- tetragonal CsHf<sub>2</sub>N<sub>3</sub> (I4/mmm): r²SCAN volume 16.1 Å³ per atom
- Er6AuAl5O18 (P21), no spin: r²SCAN0 volume 10.4 Å³ per atom
- tetragonal Ag<sub>4</sub>PbBi<sub>2</sub>CdCr<sub>16</sub>O<sub>56</sub> (I4): r²SCAN volume 14.3 Å³ per atom
- orthorhombic Ca<sub>3</sub>SnTe<sub>4</sub> (Cmmm): HSE volume 32.7 Å³ per atom
- tetragonal Fe<sub>3</sub>Co (P4<sub>2</sub>/mmc): r²SCAN volume 11.5 Å³ per atom
- monoclinic Ta<sub>3</sub>Ga<sub>7</sub>Al<sub>2</sub> (C2/m): r²SCAN volume 15.6 Å³ per atom
- tetragonal ordered Zr<sub>0.2</sub>Ti<sub>0.8</sub>N (I4/m): GGA-PBEsol volume 9.8 Å³ per atom
- triclinic YB<sub>3</sub>O<sub>6</sub> (P-1): r²SCAN+rVV10 volume 10.1 Å³ per atom
- orthorhombic CsPaTeO<sub>6</sub> (Imma): r²SCAN volume 17.8 Å³ per atom
- orthorhombic Bi<sub>7</sub>CuNi<sub>3</sub>AsO<sub>24</sub> (Cmme): r²SCAN+U volume 12.2 Å³ per atom
- orthorhombic CrNbO<sub>4</sub> (Cmmm): r²SCAN+U volume 10.8 Å³ per atom
- tetragonal Rb<sub>2</sub>CaInOF<sub>5</sub> (I4mm): r²SCAN volume 16.8 Å³ per atom
- rhombohedral In<sub>2</sub>O<sub>3</sub>: r²SCAN+rVV10 volume 12.6 Å³ per atom; vs observed: volume 12.61 Å³/atom (diffraction)
- Zn2Be8PoTe9 (Pm): r²SCAN+rVV10 volume 23.8 Å³ per atom
- orthorhombic ScIrGa (Pnma): r²SCAN volume 17.0 Å³ per atom
- CuRu2O6 (P321): r²SCAN volume 10.0 Å³ per atom
- monoclinic ZnAs<sub>2</sub>O<sub>4</sub> (P2<sub>1</sub>/c): r²SCAN+rVV10 volume 14.1 Å³ per atom; vs observed: volume 14.33 Å³/atom (diffraction)
- tetragonal RuPtGa<sub>3</sub> (I4mm): r²SCAN volume 14.4 Å³ per atom
- monoclinic RaPbS<sub>2</sub> (P2<sub>1</sub>/c): r²SCAN volume 33.3 Å³ per atom
- tetragonal Cs<sub>16</sub>Ag<sub>7</sub>Bi<sub>8</sub>RhBr<sub>48</sub> (I4/m): HSEsol volume 34.8 Å³ per atom
- monoclinic MoSi<sub>2</sub>O<sub>7</sub> (Cm): r²SCAN+U volume 15.6 Å³ per atom
- tetragonal W<sub>2</sub>Pt<sub>4</sub>Cu (I4/mmm): r²SCAN volume 14.8 Å³ per atom
- tetragonal Tl<sub>5</sub>Ga<sub>11</sub>O<sub>24</sub> (I4<sub>1</sub>22), without spin polarization: r²SCAN volume 11.5 Å³ per atom
- SrPrInS4 (Pnma): r²SCAN+rVV10 volume 23.9 Å³ per atom